Calculated properties

crystal & symmetry & case & functional & remark & mean atomic volume [Å³/atom] & expt. \\
\hline
MoS$_{3}$SeW & P3m1 & biaxially strained by -0.8% in the (0001) plane & PET-OMAD-S+D3(BJ) (machine-learned potential) & - & 17 & - \\
beta-NaFeO2-type GeN$_{2}$Zn & - & [010] axis strained uniaxially by +3% & PBE & - & 12 & unstrained GeN2Zn (Pna21): volume = 11.40 Å³/atom (diffraction) \\
AlSbO4 & P3121 & at 6 GPa & PET-MAD-S 1.6 (machine-learned potential) & - & 13 & - \\
BaO$_{6}$PbZr$_{2}$ & Pmm2 & biaxially strained by +1.5% in the (010) plane & PET-OMat-S+D3(BJ) (machine-learned potential) & - & 15 & - \\
Ag2CuAl2 & Immm & +1% biaxial strain in the (001) plane & EAM (force field) & doubtful: it relaxed to a cell whose proportions differ from the given one's by over 8% & 16 & - \\
SSeW & P$\bar{3}$m1 & - & rev-vdW-DF2 & - & 20 & - \\
AuSi$_{4}$ & Ccce & at p = 2.5 GPa & PBEsol & - & 16 & - \\
15R-CSi & - & - & SevenNet-0 (machine-learned potential) & - & 10 & CSi (P3m1): volume = 10.35 Å³/atom (diffraction) \\
KMgNbO$_{6}$W & F$\bar{4}$3m & - & PBE & - & 13 & - \\
C$_{2}$NbSb & P6$_{3}$mc & - & LDA & doubtful: it relaxed to a cell whose proportions differ from the given one's by over 8% & 17 & - \\
PbIn2ZrO6 & R32 & - & PBE & - & 14 & - \\
CN$_{3}$Ti$_{8}$ & P2/m & at p = 3 GPa & GFN1-xTB (tight binding) & doubtful: it relaxed to a cell whose proportions differ from the given one's by over 8% & 12 & - \\
SnZn3S4 & Cmmm & - & SevenNet-l3i5 (machine-learned potential) & - & 19 & - \\
C$_{2}$TaW & P4/mmm & biaxially strained by +2.4% in the (001) plane & PBEsol & - & 11 & - \\
Bi$_{3}$S$_{2}$Sb$_{3}$Se$_{4}$ & P3m1 & - & rev-vdW-DF2 & - & 28 & - \\
O$_{6}$Pb$_{2}$SbSc & P4/mmm & - & r2SCAN & - & 13 & - \\